DFT results

| Crystal | Space group | Case | measured | Method | Remark | Result |
|---|---|---|---|---|---|---|
| orthorhombic MgGeN2 | Pna21 | (100) surface, 13.8 Å film | MgGeN2 (Pna21): band gap = 4.28 eV (film, optical transmittance) | GGA-PBEsol | - | calculated electronic band gap 1.44 eV |
| tetragonal PtCuAl4 | P4/mmm, No. 123 | (1 0 1) surface, 10.1 Å slab | - | r2SCAN meta-GGA | - | work function φ 4.12 eV |
| wurtzite AlP | P63mc | (10-10) surface, 16.7 Å film | - | PBE+D3 | doubtful: it includes the strain energy of another functional's geometry | surface energy per unit area 1.00 J m⁻² |
| orthorhombic TeO3 | Pnma, No. 62 | - | TeO3 (R-3c): formation enthalpy = -348 kJ/mol (298 K) | PBE+D3(BJ) | doubtful: it includes the strain energy of another functional's geometry | formation enthalpy -0.58 eV atom⁻¹ |